First-principles data

Measurements on Eu (phase not stated) find a band gap of 0 eV (metallic, no gap). At the r2SCAN+rVV10 level, europium (space group Cmme) shows a calculated energy gap of 0.00 eV.
According to r2SCAN, Cs2Ba2C3O9 (space group I2_13) has a calculated energy gap of 5.15 eV.
According to r2SCAN, ordered Sc2Se2.5S0.5 (space group C2/m) has a bulk modulus K of 51 GPa.
At the r2SCAN level, Ru16GaCa7O48 (space group P-31m) (remark: the magnetic order is undecided) shows a net magnetization of 0.00 μ_B/atom.
According to r2SCAN, Fe2WB4 (space group Immm) has a modulus of rigidity of 199 GPa and a Young's modulus of 479 GPa.
At the HSE06, as a correction to r2SCAN+rVV10 level, the GaBiTe(001) surface (space group Pnma) shows an ionisation potential at the HSE06 level of 5.09 eV and a HSE06 electron affinity of the most stable surface of 4.06 eV.
At the r2SCAN level, the (131) surface of LaGeSb (space group Cmcm) shows an E_vac − E_F of 3.61 eV.
According to r2SCAN, Hf5Ir3 (space group P63/mcm) has a net magnetization of 0.00 μ_B/atom.
At the HSE06 level, Na2Al2O7B2 (space group P-31c) shows a calculated minimum direct band gap of 6.15 eV.
According to r2SCAN+rVV10, the Al3Pt2(0001) surface (space group P-3m1) has a surface energy σ of 1.82 J/m2.
According to r2SCAN+U, NbCuO3F (space group P-1) has a modulus of rigidity of 51 GPa and a Young's modulus of 131 GPa.
In experiments on MgGeN2 (Pna21), the band gap is 4.28 eV (film, optical transmittance). At the HSE06 level, orthorhombic magnesium germanium nitride (space group Pna2_1) shows a calculated minimum direct band gap of 4.18 eV.
According to r2SCAN, the LaKTe4(001) surface (space group P4/nbm) (remark: may be polar) has a surface energy σ of 0.55 J/m2.
According to r2SCAN+rVV10 with the RPA's correction, V_Ga^0 in ordered Ga0.5Al0.5Sb (space group I-42d) has a RPA-corrected gallium vacancy formation energy of 3.08 eV.
According to r2SCAN, langasite-type calcium tantalum gallium silicate has a piezoelectric coefficient e_33 along the direction of its maximum of 0.20 C/m², a maximum longitudinal piezoelectric strain coefficient of 2.7 pC/N, a highest longitudinal piezoelectric g constant of 12.0 mV m/N, a highest piezoelectric charge constant in shear of 38.3 pC/N, a hydrostatic piezoelectric coefficient d_h of 0.0 pC/N and a max. k_t² of 0.1 %.
Experimentally, Ni3Al (Pm-3m) has a saturation moment per atom of 0.0563 μB (magnetization measurement). At the r2SCAN level, L12 trinickel aluminide shows a net magnetization of 0.23 μ_B/atom.
At the r2SCAN level, the (11-1) surface of Ba8Sr7Bi8CdIn8O48 (space group P1) (remark: may be polar) shows a surface energy σ of 1.18 J/m2.
According to r2SCAN, H_i in ordered PbZr0.5Ti0.5O3 (space group P4mm) has a V(host + one H atom) − V(host) of 1.3 Å³ and a net spin moment change of the simulation cell after inserting one hydrogen atom of 0.00 μ_B.
At the r2SCAN level, the Ti15Sr8Ba8GeO48(110) surface (space group I4mm) shows a surface energy σ of 1.17 J/m2.
At the r2SCAN level, a dilute Hg solute in HfTa5C6 (space group C2/m) shows a Hg solution energy E_sol of 5.90 eV, a dissolution energy of mercury at saturation of 5.90 eV and a volume change per Hg solute atom of 6.5 Å³.
At the r2SCAN level, the (10-10) surface of TlNi3S3 (space group P63/m) (no spin) shows an E_vac − E_F of 4.07 eV.
Experiment gives OsP4 (P21/c) a density of 6.78 g/cm³ (r (CdP4 type), 298 K, X-ray density). According to r2SCAN+rVV10, alpha-osmium tetraphosphide has a ρ of 6.77 g/cm3, a ΔE vs. competing phases of 16 meV atom⁻¹ and a cohesive energy (E_coh) of 5.00 eV atom⁻¹.
At the r2SCAN level, the SnCo5Fe2(100) surface (space group Pbam) (remark: perhaps lowered by a distortion) shows a surface energy σ of 1.44 J/m2.
At the r2SCAN level, the SnPbCaO3(001) surface (space group Pnma) shows a surface energy σ of 0.45 J/m2.
According to r2SCAN, the (110) surface of B2 TiCo (space group Pm-3m) (remark: on (110), next to Co and Ti) has an E_FS(CH4 dissociation, adjacent fragments, r²SCAN) of -0.89 eV.
According to r2SCAN, Sr24Sb7(BO3)8P (space group P-3m1) has a bulk modulus K of 58 GPa.
According to r2SCAN, ScTh3N (space group Pm-3m) has a cell volume per atom of 25.6 Å^3/atom.
At the HSE06+D3 level, VSCl (space group C2/m) (remark: the magnetic order is undecided) shows a highest magnetic moment on any atom of 1.74 μ_B, a μ_0M_s of 0.41 T and a FM stabilisation energy against the most favourable competing order of 1 meV per magnetic atom.
Experiment gives CaTe (Fm-3m) an electron affinity of 3.53 eV (temperature dependence of conductivity and thermionic emission). At the HSE06, as a correction to r2SCAN+rVV10 level, the rock salt calcium monotelluride(100) surface (space group Fm-3m) shows an ionisation potential at the HSE06 level of 4.94 eV and a depth of the HSE06 conduction band minimum below the vacuum level of 2.82 eV.
According to r2SCAN+rVV10, SnInS3 (space group P-31m) has a ρ of 4.46 g/cm3, a ΔE vs. competing phases of 156 meV atom⁻¹ and a cohesive energy (E_coh) of 3.56 eV atom⁻¹.
According to r2SCAN, the Zr4O(10-10) surface (space group R-3) has an E_vac − E_F of 3.06 eV.
According to r2SCAN, V_N^0 in Ta3O6N (space group Cm) has a change in total cell magnetization due to one vacancy of 0.00 μ_B.